Calculated properties

With DFT-r2SCAN, we obtain for CsRbAg₆Te₄ in C2/m (-0.8% [001] uniaxial strain) (remark: doubtful: the result may have an error that comes from the set-up or the analysis) a mh* (harmonic average over directions) of 0.549 m_0. Calculations on Cu3Al in P63/mmc with DFT-r2SCAN yield a density of states within about 0.2 eV of the Fermi energy of 0.303 states/eV per atom. Calculations on NaLi2MoO4 in P-421m with DFT-HSE06 yield a calculated band-gap energy of 0.00 eV. Calculations on Ag in Im3̄m (under 5 GPa pressure) with DFT-PBEsol yield an atomic volume of 16.1 A^3/atom. As measured, Ag (Fm-3m) at ambient pressure has a volume of 16.87 Å³/atom (diffraction). Calculations on Cu2HgSnS4 in I-42m (-4.5% uniaxial strain along [100]) with DFT-r2SCAN yield a c of 11.13 Å, a D_calc of 5.640 g/cm³, a nearest-neighbor distance averaged over all atoms of 2.351 Å, a shortest bond length from Cu to its first coordination sphere of 2.301 Å, a distance from Cu to its farthest first-shell neighbor of 2.301 Å and an average transverse strain of 1.868 %. Experiment gives unstrained Cu2HgSnS4 (stannite, I-42m) a = 5.566, c = 10.88 Å (300 K). Experiment gives unstrained Cu2HgSnS4 (tetragonal, I-42m) a density of 5.56 g/cm³ (directly measured, not X-ray). Calculations on Rb₃NbSe₃Te in Cm (ordered, space group Cm, 53% unlike pairs) with DFT (LDA) (remark: doubtful: it includes the strain energy of another functional's geometry) yield a ΔE relative to the R3m configuration of 0.093 meV per atom. With DFT (LDA), we obtain for wurtzite LiBr in P63mc an atomic volume of 23.0 A^3/atom. In the lab, LiBr (Fm-3m) shows a volume of 20.81 Å³/atom (diffraction). With DFT-r2SCAN, we obtain for Eu₂CN₂Cl₂ in C2/m an atomic volume of 20.4 A^3/atom. When it is measured, the volume is 20.79 Å³/atom (diffraction). Calculations on Pb₂OPo in P4/nmm with RS-DDH yield a calculated minimum vertical band gap of 1.026 eV. Calculations on AgLi₂AsTe₄ in I4̄2m with DFT-r2SCAN yield an enthalpy of formation of -0.39 eV/atom. Calculations on ZrTiPt₂Si₂ in P4̄m2 with DFT-PBEsol yield an atomic volume of 17.6 A^3/atom. Calculations on C₆H₂Cl₂O₄ in P2₁/c (under 1.5 GPa pressure) with HSE06+D3(BJ) yield an atomic volume of 11.5 A^3/atom. Experimentally, C6H2Cl2O4 (P21/c) at ambient pressure has a volume of 12.31 Å³/atom (100 K, diffraction). With DFT-r2SCAN, we obtain for Cs₂MnF₄ in I4/mmm (remark: not the ground state) a conduction-band effective mass of 0.44 m_0. Calculations on MnAl in Pm3̄m with LDA (VWN) yield a magnetic moment of 0.90 μ_B/atom. Calculations on CsRbZn2Bi2 in P4mm with DFT-HSE06 (remark: doubtful: it includes the strain energy of another functional's geometry) yield an enthalpy of formation of -0.31 eV/atom. Calculations on Ba₂OHI in P1̄ (ordered, space group P1̄, 57% unlike pairs) with DFT (LDA) (remark: doubtful: it includes the strain energy of another functional's geometry) yield a ΔE relative to the C2/m configuration of 4.734 meV per atom.